Simulation summary

We ran rSCAN on ScCuSi (space group P63/mmc) (+0.8% biaxial strain in the (0001) plane) and found that its volume is 16 Å³/atom.
We ran r2SCAN meta-GGA on RbTlTe (space group R3m) and found that its energy of formation is -0.8 eV/atom.
We ran PET-OMAD-S (machine-learned potential) on VHfTaC3 (space group Imm2) and found that its energy of formation is -0.7 eV/atom.
We ran PBEsol+D3(BJ) on LaAgMg5 (space group P4/mmm) and found that its volume is 24 Å³/atom.
We ran r2SCAN+D3(BJ) on ordered Ta0.5Nb0.5BiO5 (space group Amm2) (remark: doubtful) and found that its hole mass (harmonic mean over directions) is 2.829 m_e.
When ordered MgSe0.25Te0.75 (space group R3m) (-1.6% (0001) biaxial strain) is calculated with GW (G₀W₀@r2SCAN), the theoretical smallest direct gap is 3.455 eV.
When GaAl4BP6 (space group Cm) is calculated with r2SCAN meta-GGA, the lowest optical phonon at the zone centre (negative if imaginary) is 91.12 cm⁻¹, the mean electronic relative permittivity is 8.334 and the long-wavelength refractive index (mean over directions) is 2.887.
We ran DFT (PBEsol) on HfZrRuZn (space group I4/mmm) and found that its energy of formation is -0.4 eV/atom.
When TaZrMn4 (space group F-43m) is calculated with r2SCAN meta-GGA, the net moment is 0.9 μB/atom.
When Cs2SrH4 (space group I4/mmm) is calculated with HSE06 hybrid DFT, the theoretical smallest direct gap is 3.854 eV.
We ran DFT (PBEsol) on NiIr3Co4 (space group C222) and found that its volume is 12 Å³/atom.
We ran DFT (PBEsol) on HfTaCSb (space group P-6m2) and found that its elastic constant C33 is 295.8 GPa, its elastic constant C44 is 127.9 GPa, its Poisson's ratio (Hill average) is 0.284, its longitudinal speed of sound in a polycrystal is 4.787 km/s, its transverse speed of sound in a polycrystal is 2.630 km/s and its elastic Debye temperature is 345.4 K.
When wurtzite boron phosphide (+1.6% axial strain along [11-20] at fixed cross-section) is calculated with DFT (PBEsol) (remark: without LO-TO splitting), the top optical phonon is 798 cm-1. Experimentally, unstrained BP (zinc blende, F-43m) has a highest zone-centre phonon of 794 cm⁻¹ (300 K, Raman scattering).
We ran HSE06 hybrid DFT on GeSH2 (space group Cm) and found that its theoretical smallest direct gap is 3.481 eV.
We ran LMBJ on MnTe (space group Cmc21) (+2.4% uniaxial strain along [100], other dimensions held) and found that its theoretical band gap is 1.8 eV. In the lab, unstrained MnTe (P63/mmc) shows a band gap of 1.27 eV.
When sodium zirconate (space group C2/c) (using the Na2TiO3 cell parameters) is calculated with HSE06+BSE, the binding energy of the lowest direct exciton is 1.251 eV, the energy of the lowest bright exciton is 4.346 eV and the refractive index at 589 nm with excitons is 1.834. In experiments on unstrained Na2ZrO3 (C2/c), the refractive index is 1.8 (at 589 nm, greatest principal value).
We ran r2SCAN meta-GGA on MoNi3 (space group Pm-3n) and found that its shear modulus (Hill average) is 45.36 GPa, its Young's modulus (Hill average) is 128.3 GPa, its elastic constant C11 is 458.7 GPa, its elastic constant C12 is 143.0 GPa, its elastic constant C44 is 12.63 GPa and its Poisson's ratio (Hill average) is 0.414.
When Pd7Cd (space group Fm-3m) (+2.4% axial strain along [110] at fixed cross-section) is calculated with r2SCAN meta-GGA, the mean distance to the nearest neighbour is 2.790 Å, the shortest distance from Pd to its first shell of neighbours is 2.790 Å and the longest distance from Pd to its first shell of neighbours is 2.857 Å.
We ran PET-OMat-S (machine-learned potential) on TiIrGe (space group P-6m2) and found that its volume is 15 Å³/atom.
When Sr4SnPbO8 (space group C2/m) is calculated with SevenNet-0 (machine-learned potential), the lowest optical phonon at the zone centre (negative if imaginary) is -70.42 cm⁻¹.
We ran r2SCAN meta-GGA on sodium lutetium sulfide (space group R-3m) and found that its lowest optical phonon at the zone centre (negative if imaginary) is 122.6 cm⁻¹, its mean electronic relative permittivity is 4.834, its long-wavelength refractive index (mean over directions) is 2.199 and its birefringence (extraordinary less ordinary index) is -0.281.
When TaWSe2Te2 (space group P3m1) is calculated with HSE06 hybrid DFT, the density of states within about 0.2 eV of the Fermi level is 0.388 states/eV per atom.
We ran HSE06 hybrid DFT on ScRhCuZn (space group F-43m) and found that its lowest optical phonon at the zone centre (negative if imaginary) is 117.4 cm⁻¹.
When ordered SnS0.5Te0.5 (space group R-3m) (using the Pb2STe cell parameters) is calculated with DFT (PBEsol), the theoretical band gap is 0.0 eV.